formula	space group	case	method	result	observed
Fe₃Ru₃Y₂Si₄	P2/m	-	PET-OMat-S (machine-learned potential)	volume 15.1 Å³/atom	-
In5GaAs5Sb	P3m1	-	DFT (r2SCAN)	elastic constant C44 22.94 GPa; Poisson's ratio (Hill average) 0.288; Vickers hardness (empirical estimate) 4.108 GPa; longitudinal speed of sound in a polycrystal 4.076 km/s; transverse speed of sound in a polycrystal 2.223 km/s; elastic Debye temperature 241.2 K	-
Heusler MnCo₂Si	Fm-3m	+6.75% shear strain between [110] and [001]	AM05	magnetic moment 1.25 μB/atom	unstrained MnCo2Si (Fm-3m): saturation moment per atom = 1.225 μB
BiAgS₂	R-3m	+1.2% uniaxial strain along [11-20]	DFT (r2SCAN)	calculated smallest direct gap 1.447 eV	-
ZnMg₃O₄	P4/mmm	-1.2% uniaxial strain along [001]	DFT-PBE	energy relative to the unstrained cell 0.987 meV/atom; uniaxial stress, positive in tension -2.569 GPa	-
Sn₂Cd₂S₃Te	Pmmm	-	RPBE	density of states within about 0.2 eV of the Fermi level 0.198 states/eV per atom	-
Sc2TaNbO8	P2	+6.75% shear strain between [010] and [100]	DFT (r2SCAN)	electron effective mass 2.27 m_e	-
CrNbN2	Imma	-	DFT-PBEsol	formation energy -0.83 eV/atom	-